DFT results

ordered ZnSe0.5Te0.5 (P3m1) (-1% biaxial strain parallel to (11-20)) was studied in Stillinger-Weber (force field) (remark: without LO-TO splitting), where its ω_max(Γ) equals 318 cm-1.
Within PET-OMat-S (machine-learned potential), a two-dimensional crystal of CdBrI (-0.8% in-plane biaxial strain) (remark: without LO-TO splitting) is found to have an ω_max(Γ) of 155 cm-1.
MoTi2C2Si (P-6m2) was studied in PET-OMat-S (machine-learned potential) (remark: without LO-TO splitting), where its ω_max(Γ) equals 659 cm-1.
lonsdaleite germanium was studied in GFN1-xTB (tight binding) (remark: without LO-TO splitting), where its ω_max(Γ) equals 230 cm-1. In the lab, it shows a highest zone-centre phonon of 299 cm⁻¹ (4-layer polytype, powder, Raman).
Within EAM (force field), W2Ta (Fmmm) (remark: without LO-TO splitting) is found to have an ω_max(Γ) of 200 cm-1.
Within SevenNet-l3i5+D3(BJ) (machine-learned potential), half-Heusler ScPdSb (ε_biax = +2.25% in the (110) plane, all other strains zero) (remark: without LO-TO splitting) is found to have an ω_max(Γ) of 203 cm-1.
Within r²SCAN+D3(BJ), ordered Mg0.5Zn0.5O (Pmc2_1) (remark: without LO-TO splitting) is found to have an ω_max(Γ) of 566 cm-1.
Within PET-OMAD-S (machine-learned potential), ordered AuCl0.5Br0.5 (P4/mmm) (remark: without LO-TO splitting) is found to have an ω_max(Γ) of 201 cm-1.
NiAs-type PtSb (+1% biaxial strain parallel to (11-20)) was studied in PET-OMAD-S (machine-learned potential) (remark: without LO-TO splitting), where its ω_max(Γ) equals 170 cm-1.
Within rev-vdW-DF2, 3R-tantalum disulphide (R3m) (remark: without LO-TO splitting) is found to have an ω_max(Γ) of 392 cm-1. As measured, TaS2 (2H, P63/mmc) has a highest zone-centre phonon of 400 cm⁻¹ (Raman spectroscopy).
Fe2CoPd2 (I4mm) was studied in PET-OMat-S (machine-learned potential) (remark: without LO-TO splitting), where its ω_max(Γ) equals 257 cm-1.
Within DFT (LDA), ScBAs2 (P3m1) (remark: without LO-TO splitting) is found to have an ω_max(Γ) of 636 cm-1.